Calculated properties

## NaI (space group Fm-3m)
GW (G₀W₀@LDA) results
calculated smallest direct gap: 5.565 eV
measured: band gap 5.9 eV (at an uncertain temperature)

## CeOTe (space group F-43m)
DFT (PBE) results
remark: without LO-TO splitting
highest Γ-point phonon frequency: 176 cm^-1

## CdZrCSe (space group P3m1)
GW (G₀W₀@LDA) results
calculated smallest direct gap: 1.643 eV

## In<sub>2</sub>GaPAs<sub>2</sub> (space group Immm), at 2 GPa
DFT (PBE) results
cell volume per atom: 21.3 A^3/atom

## Ti<sub>4</sub>Y<sub>2</sub>O<sub>9</sub> (space group R3)
DFT (PBEsol) results
ΔH<sub>f</sub>: -3.08 eV/atom

## AgCuI<sub>2</sub> (space group P3m1)
PET-OMAD-S (machine-learned potential) results
cell volume per atom: 29.7 A^3/atom

## Zn<sub>2</sub>SiO<sub>4</sub>-II, +6.75% shear strain between [110] and [001]
MACE-MPA-0+D3(BJ) (machine-learned potential) results
E<sub>strain</sub>: 10.61 meV per atom
shear stress σ<sub>s</sub>: 4.329 GPa

## CrFeBr<sub>6</sub>, sheet, +1.6% biaxial strain in its plane
hybrid DFT (HSE06) results
remark: not the ground state
magnetic moment per atom: 1.00 Bohr magnetons per atom

## hcp Cd (space group P63/mmc)
DFT (PBE) results
near-Fermi-level density of states (DOS, window half-width ≈ 0.2 eV): 0.263 states/eV per atom
⟨v<sub>F</sub>⟩: 12.84 10⁵ m/s

## Na2VF6 (space group P42/mnm)
PBE+U results
magnetic moment per atom: 0.11 Bohr magnetons per atom

## Sc<sub>2</sub>BN<sub>3</sub> (space group P-3m1)
DFT (PBE) results
remark: without LO-TO splitting
highest Γ-point phonon frequency: 733 cm^-1

## SrAl<sub>2</sub>TiO<sub>6</sub> (space group I-42m)
DFT (LDA) results
ΔH<sub>f</sub>: -3.22 eV/atom